Computed values

Compound, Space group, Case, Method, Remark, Result, experimental value
Pt2Ge, P63/mmc, (10-11) surface, r²SCAN, perhaps lowered by a distortion, surface energy 1.25 J/m², -
AgAlCdMgS4, #82, -, r²SCAN+rVV10, -, ρ 3.72 g/cm3; energy relative to competing phases 20 meV/atom; energy of cohesion 3.85 eV/atom, -
ordered In0.25Ga0.75N, #121, -, HSE06, -, calculated Eg 2.20 eV, "In0.25Ga0.75N (alloy, wurtzite, P63mc): band gap 2.71 eV (film, spectroscopic ellipsometry)"
N24Re10Ta5Ti, #12, -, r²SCAN, -, cell volume per atom 11.0 Å^3/atom, -
Ga2GeTe4, R-3m, -, r²SCAN+rVV10, -, magnetic moment per atom 0.00 μB per atom, -
In2Nb6P3S6, #189, -, r²SCAN, -, ρ 5.39 g/cm3; energy relative to competing phases 21 meV/atom; energy of cohesion 5.29 eV/atom; density of states at the Fermi level 0.18 per eV per atom, -
Al4Ni9Si12, #216, -, r²SCAN, -, formation energy from the elements -0.44 eV/atom, -
Hf2N5Re, #58, -, HSE06, -, calculated Eg 2.81 eV, -
As4Be9Te6Zn3, #21, (150) facet, r²SCAN, -, surface energy 0.49 J/m², -
KSb2Te2ThY2, #166, -, r²SCAN+rVV10, -, magnetic moment per atom 0.00 μB per atom, -
AsCTh2, #227, -, r²SCAN+rVV10, -, magnetic moment per atom 0.00 μB per atom, -
Nb7Ni3O20, #65, -, r²SCAN, -, formation energy from the elements -2.55 eV/atom, -
AlAs4LiSi2, #112, -, HSE06, -, calculated minimum direct band gap 1.29 eV; calculated electronic band gap Eg with SOC included 1.02 eV, -
KLiO21Si10, #13, -, r²SCAN, -, cell volume per atom 13.4 Å^3/atom, -
Ge3Sb2Se6, #12, -, r²SCAN+D4, -, ρ 5.41 g/cm3; energy relative to competing phases 36 meV/atom, -
Al2Ca2Ge2Te, #166, start: HSE06, G0W0@HSE06, -, lowest direct HSE06+G0W0 bandgap 0.84 eV; difference between the lowest direct and fundamental band gaps (E_dir − Eg) from G₀W₀ on top of HSE06 0.24 eV, -